DFT results

compound & space group & lab value & method & remark & calculated band gap [eV] \\
\hline
Zn2Ta2VO8 & C2/c & - & HSE & - & 2.10 \\
palladium(II) sulfate (PdSO4) & No. 15 & - & DD-r²SCANH with spin-orbit coupling & - & 4.33 \\
In2BaSe4 & No. 70 & band gap = 2.62 eV (single crystal, 11 K, optical energy gap) & r²SCAN+rVV10 & - & 2.22 \\
Ge2N3H & No. 36 & - & DD-RSH-CAM with spin-orbit coupling & - & 5.51 \\
Ge2Nb2O7 & No. 4 & - & HSE & - & 2.70 \\
Mo4Lu2O15 & No. 14 & - & HSE & - & 4.93 \\
MoSc3N4 & No. 13 & - & HSE & - & 1.25 \\
Ni2CuO4 & No. 12 & - & r²SCANh & - & 0.49 \\
titanium oxysulfate (TiO(SO4)) & No. 15 & - & HSE & - & 4.33 \\
rhombohedral perovskite lanthanum gallate & - & LaGaO3 (orthorhombic perovskite, Pnma): band gap = 4.4 eV & HSE & - & 5.52 \\
VNa2O3 & No. 62 & - & HSE & - & 3.62 \\
ordered GeSe0.5S0.5 & No. 11 & GeSe0.5S0.5 (alloy, Pnma): band gap = 1.38 eV (polarised absorption and photoreflectance) & HSE & - & 1.55 \\
CdHg4Dy3 & No. 123 & - & r²SCAN+rVV10 & 4f levels left out & 0.00 \\
Lu11Y12PdO48 & No. 8 & - & HSE & - & 2.21 \\
Sm3Cu3Sb4 & I-43d & - & HSE & 4f levels left out & 0.51 \\
B3 magnesia & - & MgO (rock salt, Fm-3m): band gap = 7.7 eV & HSE & - & 5.27 \\